Calculated properties

CrMn$_{3}$Zn$_{4}$ in No. 123
functional: GGA-PBEsol
remark: not the ground state
largest atomic spin magnetic moment: 2.906 μB

rutile-type O$_{2}$W
functional: PET-MAD-S 1.6 (machine-learned potential)
remark: without LO-TO splitting
top zone-centre optical mode: 742 1/cm

Ba$_{2}$O$_{9}$SrTi$_{3}$ in No. 156, uniaxial strain ε = +2% along [1-100]
functional: GGA-PBE
calculated E$_{gap}$: 2.0 eV

Al$_{10}$CoTa in No. 148, -1.6% equibiaxial strain in (0001)
functional: EAM (force field)
remark: doubtful: it relaxed to a cell whose proportions differ from the given one's by over 8%
E$_{strain}$: 4.875 meV per atom
average of the two in-plane principal stresses (tension taken as positive): -3.105 GPa

Zr10Al3Sb3 in P-62m, -2.4% biaxial strain in the (0001) plane
functional: SevenNet-l3i5 (machine-learned potential)
E$_{strain}$: 14.61 meV per atom
average of the two in-plane principal stresses (tension taken as positive): -4.789 GPa

GeSe, two-dimensional crystal
functional: GGA-PBEsol
electron affinity (EA): 3.4 eV

Dy4RhNi6Sn6 in Im-3m
functional: GGA-PBE
ΔH$_{f}$: -0.5 eV per atom

NbS$_{2}$Se$_{2}$Ta, two-dimensional crystal, strained +1.6% along both in-plane axes
functional: AM05
DOS within ~0.2 eV of E$_{F}$: 0.536 states/eV per atom
E$_{strain}$: 5.267 meV per atom
average in-plane stress σ$_{2D}$ (+ tensile, − compressive): 1.604 N/m

skutterudite As$_{3}$Ir
functional: PET-OMat-S (machine-learned potential)
volume: 20 Å³ per atom
expt.: volume 18.97 Å³/atom (diffraction)

AuNi2Sn in Amm2
functional: MACE-MPA-0 (machine-learned potential)
ΔH$_{f}$: 0.0 eV per atom

HfO$_{6}$Sr$_{2}$Ti in No. 87
functional: GGA-PBE
remark: doubtful
CBM effective mass: 0.83 m₀

Ca$_{2}$O$_{6}$SnTi in No. 87
functional: rigid-ion Morse (force field)
volume: 12 Å³ per atom

Sc2Se2Te in R-3m
functional: DFT-LDA
wavenumber of the lowest-lying optical phonon at the Brillouin zone centre (negative if imaginary): 68.28 1/cm

MgO$_{3}$Sn in No. 140
functional: GGA-PBE
calculated E$_{gap}$: 1.4 eV
expt.: MgO3Sn (phase not stated): optical gap 3.38 eV (film, direct allowed, spray-deposited from 1:1 Mg:Sn solution, annealed at 500 C, Tauc plot)

B$_{2}$FeZr$_{2}$ in No. 127
functional: MACE-MPA-0 (machine-learned potential)
volume: 13 Å³ per atom

Bi$_{2}$O$_{2}$Pd$_{3}$ in No. 166
functional: SevenNet-l3i5 (machine-learned potential)
wavenumber of the lowest-lying optical phonon at the Brillouin zone centre (negative if imaginary): -54.68 1/cm

As$_{2}$S$_{3}$, two-dimensional crystal, uniaxially strained in-plane by -1%, normal to a shortest lattice vector
functional: GGA-PBEsol
in-plane strain perpendicular to the loading direction: 0.389 %

AlInO$_{6}$Sc$_{2}$ in No. 187, at the lattice parameters of Sc$_{2}$YAlO$_{6}$
functional: GGA-PBEsol
hole effective mass m$_{h}$* harmonically averaged over directions: 1.207 m₀

MoN$_{3}$TaW in No. 146, -0.75% equibiaxial strain in (0001)
functional: PET-MAD-S 1.6 (machine-learned potential)
remark: without LO-TO splitting
top zone-centre optical mode: 509 1/cm

Mn$_{2}$Te$_{4}$Zn in No. 227
functional: GGA-PBEsol
remark: doubtful: it includes the strain energy of another functional's geometry
ΔH$_{f}$: -0.1 eV per atom

CoAl in R-3m
functional: GGA-PBE
volume: 13 Å³ per atom

PbCaTi2O6 in Pmm2
functional: MACE-MPA-0 (machine-learned potential)
remark: doubtful: it relaxed to a cell whose proportions differ from the given one's by over 8%
ΔH$_{f}$: -2.9 eV per atom

B$_{7}$InN$_{8}$ in No. 38, external pressure of 4 GPa
functional: rev-vdW-DF2
longest N bond length in the first coordination shell: 1.570 Å
volume change: -7.768 %

gamma-GeTe in Pnma
functional: HSE
calculated minimum direct band gap: 0.667 eV

bromellite (BeO), +1.2% equibiaxial strain in (0001)
functional: Tersoff (force field)
E$_{strain}$: 3.554 meV per atom
average of the two in-plane principal stresses (tension taken as positive): 6.265 GPa

HfZrSiGe in Pm, -1% biaxial strain in the (001) plane
functional: PET-MAD-S 1.6 (machine-learned potential)
E$_{strain}$: 2.611 meV per atom
average of the two in-plane principal stresses (tension taken as positive): -2.344 GPa

SiSn in P3m1, -1.5% biaxial strain in the (0001) plane, other dimensions held
functional: HSE
calculated minimum direct band gap: 1.011 eV

CdMgC2S6 in R-3, +1% biaxial strain in the (0001) plane
functional: r²SCAN
hole effective mass m$_{h}$* harmonically averaged over directions: 1.137 m₀
E$_{strain}$: 1.307 meV per atom
average of the two in-plane principal stresses (tension taken as positive): 1.127 GPa

ordered Zr$_{0.5}$Ti$_{0.5}$O$_{2}$ in No. 65, [001] axis strained by +1.5%, remaining dimensions unchanged
functional: HSE
calculated E$_{gap}$: 3.5 eV
expt.: unstrained Zr0.5Ti0.5O2 (alloy, Pbcn): band gap 3.65 eV (diffuse reflectance at room temperature)

D03-ordered AlFe$_{3}$
functional: GGA-PBEsol
DOS within ~0.2 eV of E$_{F}$: 0.860 states/eV per atom
Fermi velocity averaged over the Fermi surface: 2.482 10⁵ m/s
spin polarisation near the Fermi level: -37.17 %
largest atomic spin magnetic moment: 2.307 μB
expt.: ordered moment 1.46 μB (D03, for Fe, Fe1 site)

O$_{8}$Ti$_{3}$V in No. 115
functional: GGA-PBEsol
net magnetic moment μ: 0.1 μB per atom

Cd$_{3}$Mg$_{2}$O$_{8}$Zn$_{3}$ in No. 156, uniaxial strain ε = -2.4% along [0001]
functional: GGA-PBEsol
unit-cell parameter a: 3.387 Å
c-axis lattice parameter: 21.51 Å
volumetric mass density: 5.516 g cm⁻³
mean NN distance: 1.999 Å
minimum first-shell distance around Zn: 1.946 Å
longest Zn bond length in the first coordination shell: 2.022 Å